First-principles data

When silver aluminium diselenide (P-4m2) is calculated with r2SCAN+SOC, the volume is 25 Å³ per atom. Measurements on AgAlSe2 (I-42d) find a volume of 23.83 Å³/atom (diffraction).